Calculated properties

According to r2SCAN, Nb4H7 in P-43m has a shear modulus of 71 GPa and a tensile modulus of 190 GPa.

According to r2SCAN, ZrNi4Cd in R-3m has an average volume per atom of 13.5 Å³ per atom.

At the r2SCAN0 level, PbCl2-type BaBrCl in Pnma shows a ΔE_f of -2.80 eV atom⁻¹.

At the r2SCAN level, EuMg3SiN4 in I41/a shows a ΔE_f of -1.18 eV atom⁻¹.

According to r2SCAN, PbCuF6 in P-1 has a crystallographic density D_x of 5.80 g/cm^3, an energy relative to the most stable decomposition products of -4 meV atom⁻¹ and an atomization energy per atom of 3.49 eV atom⁻¹.

At the r2SCAN level, Zr5ZnIn3 in P63/mcm shows a ΔE_f of -0.39 eV atom⁻¹.

According to r2SCAN+U+rVV10, MnSbF8 in P-1 has a net spin moment of 0.00 μB/atom.

According to r2SCAN, YMgB in P-3m1 has an incompressibility of 63 GPa.

When Tl2TeBr6 (P4/mnc) is measured, the volume is 33.10 Å³/atom (diffraction). According to r2SCAN, Tl2TeBr6 in I4/m has an average volume per atom of 33.9 Å³ per atom.

According to r2SCAN, MgOs2P2 in I4/mmm has a ΔE_f of -0.45 eV atom⁻¹.

At the r2SCAN level, Th2Pd2Sn in Cmmm shows an energy relative to the most stable decomposition products of 46 meV atom⁻¹ and a N(E_F) of 0.70 per eV per atom.

At the r2SCAN level, ZrNTe in R-3m shows a theoretical band gap of 0.00 eV.

At the r2SCAN+rVV10 level, NaBiSe2 in R-3m shows a ΔE_f of -0.86 eV atom⁻¹.

According to r2SCAN, LaIrH6 in R-3m has a crystallographic density D_x of 7.22 g/cm^3, an energy relative to the most stable decomposition products of -168 meV atom⁻¹ and an atomization energy per atom of 3.64 eV atom⁻¹.

At the an optimally tuned hybrid (PBE-based, with a spin-orbit correction) level, Li6YScO6 in R3 shows a theoretical band gap indirectness (E_dir − E_g) from the optimally tuned hybrid of 0.15 eV.

At the HSE06 level, Ac2NiMnO6 in R-3 shows an average volume per atom of 12.0 Å³ per atom.

At the r2SCAN level, La5Mn2Si2H10 in I4/mmm shows a crystallographic density D_x of 5.31 g/cm^3, an atomization energy per atom of 3.79 eV atom⁻¹ and a N(E_F) of 0.114 per eV per atom.

At the G₀W₀@r2SCAN, before the exciton level, rock-salt SrO in Fm-3m shows a theoretical QP gap E_g (G₀W₀, no e–h interaction) of 5.61 eV.

At the r2SCAN level, Os3Al2Ge3 in P-4n2 shows a crystallographic density D_x of 11.70 g/cm^3, an energy relative to the most stable decomposition products of 67 meV atom⁻¹ and an atomization energy per atom of 5.60 eV atom⁻¹.

According to r2SCAN, double perovskite Sr2AlTaO6 has a ΔE_f of -3.37 eV atom⁻¹.

At the rev-vdW-DF2 level, LuOF in P4/nmm shows an average volume per atom of 12.8 Å³ per atom.

According to r2SCAN+D3, Bi2Te2BrCl in Pm has an average volume per atom of 34.3 Å³ per atom.

According to r2SCAN, Li4WO5 in I4/m has a shear modulus of 76 GPa and a tensile modulus of 179 GPa.

At the rev-vdW-DF2 level, CuZr6N3 in R-3m (spin-paired calculation) shows a crystallographic density D_x of 6.84 g/cm^3 and a N(E_F) of 0.81 per eV per atom.

According to r2SCAN, ThVB4 in Cmmm has an incompressibility of 210 GPa.

At the r2SCAN level, MoBe12 in I4/mmm shows a net spin moment of 0.00 μB/atom.

At the r2SCAN level, Lu6NiPdSn in Immm shows a ΔE_f of -0.53 eV atom⁻¹.

At the r2SCAN level, LiNi3Fe2O8 in Cm shows a largest site-resolved magnetic moment of 3.56 μB, a saturation magnetisation μ_0M_s of 0.00 T and a min(E_non-FM) − E_FM of -108.1 meV per magnetic atom.

At the HSE06 level, minrecordite CaZn(CO3)2 shows a ΔE_f of -1.93 eV atom⁻¹.

According to r2SCAN, Cs3SbS3 in R3m has a net spin moment of 0.00 μB/atom.

Experiment gives ZnO (P63mc) a band gap of 3.2 eV (300 K). Experiment gives ZnO (wurtzite, P63mc) a density of 5.675 g/cm³ (298 K, X-ray). At the r2SCANh level, SOD-ZnO shows a theoretical smallest direct band-gap energy E_g,dir of 2.25 eV and a crystallographic density D_x of 4.69 g/cm^3.

At the r2SCAN level, SrY2Sc2O7 in I4/mmm shows a ΔE_f of -3.62 eV atom⁻¹.